Simulation summary

Co1 Mg1 Ni1 in Amm2, no. 38 / DFT-r2SCAN / volume 13 A^3/atom
AgPd3S4 in P42/m / r2SCAN+rVV10 / volume 18 A^3/atom
Ca1 O6 Sr2 Te1 in P21/c, no. 14 / DFT-HSE06 / volume 14 A^3/atom; vs lab value: volume = 13.91 Å³/atom (diffraction)
covellite CuS, ISPIN = 1 / r2SCAN+rVV10 / volume 17 A^3/atom; vs lab value: CuS (P63/mmc): volume = 16.97 Å³/atom (diffraction)
Ag1 In1 Mg2 S4 in Pmn21, no. 31 / r2SCAN+rVV10 / volume 23 A^3/atom
Hf4AlSi in I422 / DFT-r2SCAN / volume 19 A^3/atom
ordered CdTe0.8Se0.2 in Imm2, no. 44 / r2SCAN+rVV10 / volume 33 A^3/atom
Co2TaSe2 in Pnma / r2SCAN+rVV10 / volume 17 A^3/atom
Cu2CdIn2Se5 in Cm / DFT-r2SCAN / volume 25 A^3/atom
BaCdAsH in P4/nmm / HSE06+D3 / volume 22 A^3/atom
La24 O60 Ti11 Zr1 in Pm, no. 6 / DFT-r2SCAN / volume 16 A^3/atom
Hf1 O4 Sn1 in P2/c, no. 13 / DFT-r2SCAN / volume 12 A^3/atom
Sc3Zn3N in Fd-3m / r2SCAN+rVV10 / volume 15 A^3/atom
Mn3Fe9Rh in P1 / DFT-r2SCAN / volume 12 A^3/atom
Nb3Te in P4/nmm / rev-vdW-DF2 / volume 21 A^3/atom
Al1 Li1 Mg1 Se3 in Cc, no. 9 / DFT-r2SCAN / volume 24 A^3/atom